Computed values

Task: estimate the PET-OMat-S (machine-learned potential) result for monoclinic Co4Ge7Si [C2].
Answer: lowest optical phonon at the zone centre (negative if imaginary) 110.2 cm⁻¹

Q: What does LDA give for FeCoGe2 [P21] (remark: doubtful: it includes the strain energy of another functional's geometry)?
A: The formation energy is -0.2 eV/atom.

Task: estimate the PBEsol result for cubic CoNiSi [F-43m].
Answer: bulk modulus 177 GPa

Q: What does MACE-MPA-0 (machine-learned potential) give for cubic W3Tc [Pm-3n]?
A: The bulk modulus is 354 GPa.

Task: estimate the LDA result for δ′-Ti2N (biaxial ε∥ = -1.5%, (001) plane).
Answer: density of states within about 0.2 eV of the Fermi level 0.371 states/eV per atom, energy relative to the unstrained cell 9.195 meV/atom and mean in-plane stress, positive in tension -8.555 GPa

Task: estimate the rev-vdW-DF2 result for CdZnTe2 [P3m1] (-2% uniaxial strain along [11-20]).
Answer: hole mass (harmonic mean over directions) 0.137 m_e, energy relative to the unstrained cell 1.675 meV/atom and uniaxial stress, positive in tension -0.871 GPa

Task: estimate the PBE result for hexagonal LiFeO2 [P63mc] (biaxial ε∥ = +1.5%, (0001) plane) (remark: not the ground state).
Answer: volume 10 Å³/atom

Task: estimate the PBE+U result for monoclinic NaCoAs3O9 [Cc].
Answer: lattice constant a 11.68 Å, lattice constant b 7.078 Å, lattice constant c 10.28 Å and β of the conventional cell 92.50 °

Task: estimate the vdW-DF-cx result for tetragonal LaGaGe [I41md].
Answer: formation energy -0.8 eV/atom

Q: What does PET-MAD-S 1.6 (machine-learned potential) give for trigonal PbZnSe2 [P3m1]?
A: The elastic constant C11 is 60.46 GPa, the elastic constant C12 is 25.51 GPa, the elastic constant C13 is 14.63 GPa, the elastic constant C33 is 34.97 GPa and the elastic constant C44 is -31.00 GPa.

Q: What does PBE give for tetragonal YSc2InN4 [I-4m2] (biaxial ε∥ = +2.4%, (110) plane)?
A: The lattice constant a is 4.708 Å, the lattice constant c is 9.561 Å, the density is 5.483 g/cm³, the mean distance to the nearest neighbour is 2.302 Å, the shortest distance from Sc to its first shell of neighbours is 2.260 Å and the longest distance from Sc to its first shell of neighbours is 2.357 Å.

Task: estimate the PBE result for rhombohedral GaAlO3 [R-3] (under 12 GPa).
Answer: volume 9 Å³/atom

Q: What does PBE give for monoclinic GeSiO4 [Cm] (Cm ordering, 25% unlike pairs)?
A: The density is 2.394 g/cm³, the mean distance to the nearest neighbour is 1.693 Å, the lattice constant a is 10.28 Å, the lattice constant b is 10.20 Å, the lattice constant c is 9.920 Å and the β of the conventional cell is 118.5 °.

Task: estimate the PBEsol result for monoclinic SiGe [Pm] (remark: doubtful: it includes the strain energy of another functional's geometry).
Answer: formation energy 0.0 eV/atom

Q: What does PBEsol give for rhombohedral CoMo [R-3m] (remark: not the ground state)?
A: The magnetic moment is 0.2 μB/atom.

Q: What does rev-vdW-DF2 give for tetragonal Pb2SSe [P4/nmm]?
A: The theoretical smallest direct gap is 0.327 eV.
Measurements on PbS0.5Se0.5 (alloy, Fm-3m) find a band gap of 0.33 eV (300 K).

Task: estimate the LDA result for TaAl5C4Si2 [P-3m1].
Answer: formation energy 0.0 eV/atom

Q: What does PBEsol give for orthorhombic SrCaAsBr [Pmm2] (same cell size and shape as SrCaAsI) (remark: without LO-TO splitting)?
A: The highest zone-center phonon is 217 cm-1.

Q: What does PBEsol give for orthorhombic Nb3VO8 [C222]?
A: The volume is 11 Å³/atom.

Task: estimate the PBE+U result for hexagonal CsK2Mn2F9 [P-62c].
Answer: magnetic moment 0.6 μB/atom

Q: What does PBEsol give for PtAu [P4/mmm] (-1% biaxial strain in the (110) plane) (remark: without LO-TO splitting)?
A: The highest zone-center phonon is 181 cm-1.

Q: What does r²SCAN+D3(BJ) give for monoclinic HfNbSe4 [P2/m] (under 3 GPa)?
A: The volume is 22 Å³/atom.

Task: estimate the r²SCAN+D3(BJ)-ATM result for rhombohedral In3GaO6 [R-3] (R-3 ordering, 50% unlike pairs).
Answer: formation energy -1.9 eV/atom

Q: What does Stillinger-Weber (force field) give for rhombohedral Cd5S3Se2 [R3m] (biaxial ε∥ = -1.5%, (11-20) plane)?
A: The energy relative to the unstrained cell is 4.535 meV/atom and the mean in-plane stress, positive in tension is -1.893 GPa.

Task: estimate the SevenNet-l3i5 (machine-learned potential) result for tetragonal Cs2RbBr3 [I4/mmm].
Answer: bulk modulus 10 GPa

Task: estimate the PBE result for hexagonal La5Bi3 [P63/mcm].
Answer: theoretical band gap 0.0 eV

Q: What does PBEsol give for a nanosheet of SnZrSe2Te2 (both in-plane lattice constants changed by +1.2%) (remark: doubtful)?
A: The density of states within about 0.2 eV of the Fermi level is 0.230 states/eV per atom.

Task: estimate the MACE-MPA-0 (machine-learned potential) result for tetragonal NbP2 [I4/mmm].
Answer: volume 14 Å³/atom

Q: What does PBEsol give for monoclinic FePtPdNi [P2/m]?
A: The density of states within about 0.2 eV of the Fermi level is 1.073 states/eV per atom, the mean Fermi velocity is 2.968 10⁵ m/s, the spin polarisation near the Fermi level is -61.87 % and the largest spin moment on one atom is 2.946 μB.

Q: What does PBEsol give for monoclinic SnSi2O6 [C2]?
A: The theoretical smallest direct gap is 3.361 eV.

Q: What does PBEsol give for CdZnSc4O8 [F-43m]?
A: The hole mass (harmonic mean over directions) is 0.912 m_e.

Task: estimate the PBE result for rhombohedral Ti2Ni2InP [R3m] (same cell size and shape as Ti2Ni2AlP).
Answer: shear modulus (Hill average) 77.14 GPa, Young's modulus (Hill average) 202.4 GPa, elastic constant C11 277.3 GPa, elastic constant C12 127.4 GPa and elastic constant C13 127.9 GPa